Crystal, Space group, System, Method, Result, experimental value
Mn5ZnGa4, P4/mmm, -, r2SCAN meta-GGA, calculated band-gap energy 0.00 eV, -
C13H7NF4, P-1, -, HSE06+D3, formation energy from the elements -0.29 eV/atom, -
Mg2GeSiP4, I-4, -, r2SCAN meta-GGA, average volume per atom 21.4 Å^3/atom, -
Cu2B2SeS3, C2, -, r2SCAN meta-GGA, net spin moment 0.00 μ_B/atom, -
NbVO5, Pnma, -, r2SCAN meta-GGA, net spin moment 0.00 μ_B/atom, -
MnRu3, P63/mmc, -, r2SCAN meta-GGA, average volume per atom 13.5 Å^3/atom, -
Ta4GaC3, P63/mmc, -, PBEsol+DMFT at 600 K with a fixed double counting, magnetic-ion share of the DMFT DOS at the gap edge where that share is smaller (0 if gapless or if a wide band sets the gap) 0.00 %, -
orthorhombic GeS, Pnma, -, r2SCAN+rVV10, net spin moment 0.00 μ_B/atom, -
SrCa2MgSi2O8, P-3, (11-20) surface, r2SCAN meta-GGA, γ_surf 1.08 J/m², -
Ti3TlC, Pm-3m, -, r2SCAN meta-GGA, maximum on-site magnetic moment 0.27 μ_B; magnetization 0.00 T; magnitude of the spin polarisation P at the Fermi energy 0.00 %; E(lowest non-FM order) − E(FM) -6 meV per magnetic atom, -
SrZn2N2, P-3m1, -, HSEsol, calculated band-gap energy 1.76 eV, band gap = 1.6 eV (powder)
CaRh5P3, Cmcm, (110) surface, r2SCAN meta-GGA, work function Φ 4.48 eV, -
SiTe, Cmc21, -, AFQMC on cohesion (with the RPA's size correction), cohesive energy from auxiliary-field quantum Monte Carlo 3.62 eV/atom; correlation share of E_coh 50 %, -
OsGe2, C2/m, -, r2SCAN meta-GGA, formation energy from the elements -0.06 eV/atom, -
AgGaTe2, I-42d, -, r2SCAN0, average volume per atom 30.4 Å^3/atom, volume = 29.51 Å³/atom (diffraction)
Ba3AlO5, I4/mcm, (112) face, r2SCAN meta-GGA, γ_surf 0.71 J/m², -
La6MoO12, R-3, -, r2SCAN meta-GGA, shear modulus 54 GPa; Young's modulus E 141 GPa, -
Hf4TaOs5, P4/mmm, -, the RPA on formation and cohesion (on r2SCAN's orbitals), cohesive energy in the random-phase approximation 8.31 eV/atom; random-phase-approximation (RPA) formation energy -0.622 eV/atom, -
A-site-ordered perovskite CaMn3V4O12, -, (100) face, r2SCAN meta-GGA, γ_surf 1.42 J/m², -
NaAgAl2Se4, I-4, -, HSE06 hybrid DFT, "calculated smallest direct band-gap energy E_g,dir 2.90 eV; calculated energy gap including spin-orbit interaction 2.79 eV", -
MnCoRhGa, F-43m, -, r2SCAN meta-GGA, average volume per atom 13.0 Å^3/atom, -
CaPtGe, Pnma, (210) face, r2SCAN meta-GGA, work function Φ 3.42 eV, -
(SOF3)(PF6), Pnma, -, r2SCAN+rVV10, calculated band-gap energy 5.57 eV, -
Sc3Pd4Sn, Im-3m, -, derived from VASP (r2SCAN) and from the RPA on formation and cohesion (on r2SCAN's orbitals), ΔE_f(RPA) − ΔE_f(DFT) -0.022 eV/atom, -